Calculated properties

Q: What does HSEsol give for Ni$_{3}$HgSbO$_{8}$ (space group R$\bar{3}$m)?
A: The calculated smallest direct band-gap energy E$_{g}$,dir is 1.66 eV, the theoretical density is 5.78 g/cc and the decomposition energy (negative if stable) is 98 meV atom⁻¹.

Q: What does hybrid DFT (HSE06) give for CsRbAu2 (space group Fm-3m)?
A: The calculated smallest direct band-gap energy E$_{g}$,dir is 1.83 eV and the calculated band-gap energy (incl. SOC) is 0.75 eV.

Q: What does hybrid DFT (HSE06) give for ZrO2 (space group P3)?
A: The calculated smallest direct band-gap energy E$_{g}$,dir is 4.83 eV.
When ZrO2 (monoclinic, P21/c) is measured, the smallest direct gap is 5.3 eV (electron energy loss spectroscopy).

Task: estimate the hybrid DFT (HSE06) result for CdGeN2 (space group Pna21).
Answer: calculated smallest direct band-gap energy E$_{g}$,dir 2.31 eV

Task: estimate the DFT (r2SCAN) result for BaAg2MnO6 (space group P-1).
Answer: calculated smallest direct band-gap energy E$_{g}$,dir 0.56 eV

Task: estimate the DFT (r2SCAN) result for Cs2Pt (space group P63/mmc).
Answer: calculated smallest direct band-gap energy E$_{g}$,dir 2.08 eV

Q: What does hybrid DFT (HSE06) give for Al$_{3}$YN$_{4}$ (space group Cm)?
A: The calculated smallest direct band-gap energy E$_{g}$,dir is 4.28 eV and the calculated band-gap energy (incl. SOC) is 3.70 eV.

Task: estimate the hybrid DFT (HSE06) result for TaTiCuO$_{5}$ (space group P2$_{1}$).
Answer: calculated smallest direct band-gap energy E$_{g}$,dir 2.64 eV